crystal & space group & case & experimental value & theory & atomic volume [A^3/atom] \\
\hline
Al$_{3}$CrO$_{6}$ & R$\bar{3}$, #148 & - & - & r2SCAN+U & 8.8 \\
PdCs2I4Br2 & I4/mmm & - & - & r2SCAN+rVV10 & 37.6 \\
Li$_{3}$Sc$_{6}$Ag$_{5}$Si$_{4}$ & P$\bar{6}$2m, #189 & - & - & r2SCAN & 17.9 \\
Sr$_{4}$FeOS$_{4}$ & R$\bar{3}$m, #166 & - & - & r2SCAN & 23.9 \\
RbKO & F$\bar{4}$3m, #216 & - & - & HSE06 & 23.9 \\
LaPtAl3 & I4mm & - & - & PBE & 20.6 \\
CaLu2O2F4 & I4/mmm & - & - & HSE06 & 13.0 \\
LiFe$_{2}$VS$_{4}$ & Fmm2, #42 & - & - & r2SCAN+rVV10 & 19.8 \\
NpBe$_{2}$Si$_{2}$ & C2/m, #12 & - & - & r2SCAN & 14.6 \\
KHgAs & P6$_{3}$/mmc, #194 & - & volume = 29.24 Å³/atom (diffraction) & r2SCAN & 29.9 \\
Bi$_{2}$O$_{3}$ (bismuth sesquioxide) & P$\bar{3}$m1, #164 & - & Bi2O3 (P-421c): volume = 16.88 Å³/atom (diffraction) & PBEsol & 15.2 \\
ThSiO$_{4}$ (thorium(IV) silicate) & I4$_{1}$/a, #88 & - & ThSiO4 (I41/amd): volume = 13.39 Å³/atom (diffraction) & PBE0 & 12.0 \\
K4PbO4 & P-1 & no spin & K4PbO4 (P-1): volume = 20.79 Å³/atom (diffraction) & PBE & 21.9 \\
Ba(NH$_{2}$)I & Pnma, #62 & - & - & r2SCAN+rVV10 & 22.3 \\
TlNbF$_{6}$ & Fm$\bar{3}$m, #225 & non-spin-polarized & - & r2SCAN+U & 26.1 \\
CuFeSeS & Cmm2 & - & - & r2SCAN & 20.2 \\
Tl$_{3}$SbTe$_{4}$ & I$\bar{4}$3m, #217 & - & - & r2SCAN+rVV10 & 34.4 \\
Co8Pt & P-31m & - & - & r2SCAN & 11.4 \\
ZrMnSiH & P4/nmm & - & - & PBE & 12.2 \\
GdWO4Br & P-1 & - & - & r2SCAN+rVV10 & 17.9 \\
FeNi$_{3}$BeSi$_{3}$ & R3, #146 & - & - & PBE & 10.7 \\
alpha-dibismuth triselenide & - & - & volume = 28.38 Å³/atom (diffraction) & rev-vdW-DF2 & 29.1 \\
Li$_{4}$CuO$_{2}$F$_{3}$ & C2/m, #12 & - & - & r2SCAN+rVV10 & 8.4 \\
Cs$_{2}$PbAc$_{2}$S$_{5}$ & R3m, #160 & - & - & r2SCAN+rVV10 & 33.0 \\
Th$_{5}$Sn$_{4}$ & P6$_{3}$/mcm, #193 & - & volume = 28.83 Å³/atom (diffraction) & r2SCAN & 29.9 \\
C$_{2}$H$_{3}$NCl$_{4}$ & P2$_{1}$/m, #11 & - & - & r2SCAN+D4 & 17.8 \\
Zn4CsP3 & P4/mmm & - & volume = 21.56 Å³/atom (200 K, diffraction) & r2SCAN & 21.4 \\
KCaMn$_{2}$O$_{5}$ & P4/mmm, #123 & - & - & r2SCAN & 11.8 \\
Mn$_{2}$WMoO$_{6}$ & P1, #1 & - & - & r2SCAN+U & 11.6 \\
Ba5Nb4O15 & P-3m1 & - & volume = 14.28 Å³/atom (298 K, diffraction) & HSE06 & 14.3 \\
TlMn$_{2}$F$_{6}$ & Fm$\bar{3}$m, #225 & - & - & r2SCAN & 14.7 \\
LiMnFeGe & F-43m & - & - & PBE & 11.8 \\